PBE+U run on ordered Cd0.5Zn0.5O (P3m1), at 20 GPa finished: volume = 12.3 Å³ per atom
GGA-PBEsol run on Cs2InAgCl6 double perovskite (Fm-3m) finished: volume = 28.0 Å³ per atom [lab value: volume = 28.68 Å³/atom (213 K, diffraction)]
GGA-PBE run on ideal β-cristobalite GeO2 (Fd-3m) finished: volume = 21.3 Å³ per atom [lab value: GeO2 (P42/mnm): volume = 9.21 Å³/atom (diffraction)]
GGA-PBEsol run on Bi (Pmma), started as Pmma finished: volume = 33.2 Å³ per atom [lab value: Bi (R-3m): volume = 35.07 Å³/atom (78 K, diffraction)]
GGA-PBE run on LiAgMn2O4 (lithium silver manganese oxide) (P2/m) finished: volume = 11.2 Å³ per atom
PBE+U run on Fe6WO12 (iron tungsten oxide) (P1) finished: volume = 10.7 Å³ per atom
GFN1-xTB (tight binding) run on AlB3N4 (Imm2) (remark: doubtful: it relaxed to a cell whose proportions differ from the given one's by over 8%) finished: volume = 11.6 Å³ per atom
PET-MAD-S 1.6 (machine-learned potential) run on intermetallic HfTaV4 (R-3m), -3% biaxial strain in the (11-20) plane finished: volume = 15.2 Å³ per atom
PET-OMat-S (machine-learned potential) run on orthorhombic Cu3Ge finished: volume = 12.7 Å³ per atom
GGA-PBEsol run on Cu finished: volume = 11.3 Å³ per atom [lab value: volume = 11.58 Å³/atom (diffraction)]
PET-OMat-S (machine-learned potential) run on CsCl-type CdAu finished: volume = 19.5 Å³ per atom [lab value: volume = 18.30 Å³/atom (diffraction)]
MACE-MPA-0 (machine-learned potential) run on MoPt2Ni2Si4 (molybdenum platinum nickel silicide) (P3m1) finished: volume = 15.1 Å³ per atom
GGA-PBE run on intermetallic Fe2PtNi5 (Pmmm), -1% biaxial strain in the (001) plane finished: volume = 11.7 Å³ per atom
CHGNet 0.3.0 (machine-learned potential) run on Hf3ZrO8 (Cmmm) finished: volume = 11.0 Å³ per atom
GGA-PBEsol run on intermetallic ScTaPb2 (Amm2) finished: volume = 22.2 Å³ per atom
r²SCAN run on CuZnSe2 (copper zinc selenide) (R3m), +1% biaxial strain in the (0001) plane finished: volume = 21.7 Å³ per atom
LDA run on AuGaBr4 (gold gallium bromide) (Cmmm) finished: volume = 25.7 Å³ per atom
GGA-PBEsol run on Pb5CdTe6 (lead cadmium telluride) (C2/m), +1% uniaxial strain along [100] finished: volume = 32.4 Å³ per atom
PET-MAD-S 1.6 (machine-learned potential) run on Hf2N (hafnium nitride) (P42/mnm) finished: volume = 15.3 Å³ per atom
MACE-MPA-0 (machine-learned potential) run on Na2SrV4O12 (P4/nbm) finished: volume = 15.7 Å³ per atom [lab value: volume = 14.77 Å³/atom (diffraction)]
GGA-PBEsol run on NiO (P42/mmc) finished: volume = 9.6 Å³ per atom [lab value: NiO (Fm-3m): volume = 9.12 Å³/atom (diffraction)]
GGA-PBE run on Cd3AsBi (Cmme) finished: volume = 29.9 Å³ per atom
CHGNet 0.3.0 (machine-learned potential) run on CeBi2FeO6 (R3), at 20 GPa finished: volume = 12.8 Å³ per atom
GGA-PBE run on SiO2 (I-4), -1.5% biaxial strain in the (110) plane finished: volume = 16.1 Å³ per atom [lab value: unstrained SiO2 (P3221): volume = 12.56 Å³/atom (298 K, diffraction)]
GGA-PBE run on In (C2/m) finished: volume = 27.8 Å³ per atom [lab value: In (I4/mmm): volume = 25.49 Å³/atom (diffraction)]
GGA-PBEsol run on MgSiAs2 (Pna21) finished: volume = 23.5 Å³ per atom
GGA-PBEsol run on ordered InP0.6As0.4 (I-4m2) finished: volume = 27.0 Å³ per atom
GGA-PBEsol run on TaNbO5 (P2/m) finished: volume = 17.3 Å³ per atom
PET-OMAD-S (machine-learned potential) run on V2TaTiC4 (vanadium tantalum titanium carbide) (P2/c), -1.5% biaxial strain in the (100) plane finished: volume = 9.4 Å³ per atom
PET-OMat-S+D3(BJ) (machine-learned potential) run on ordered SnS0.5Se1.5 (P3m1), +2% biaxial strain in the (0001) plane finished: volume = 24.8 Å³ per atom
r²SCAN run on intermetallic RuPt (P4/mmm), -0.8% biaxial strain in the (001) plane finished: volume = 14.3 Å³ per atom
PET-OMat-S (machine-learned potential) run on Ti (Fm-3m), +0.8% uniaxial strain along [110] finished: volume = 17.3 Å³ per atom [lab value: unstrained Ti (P63/mmc): volume = 17.66 Å³/atom (diffraction)]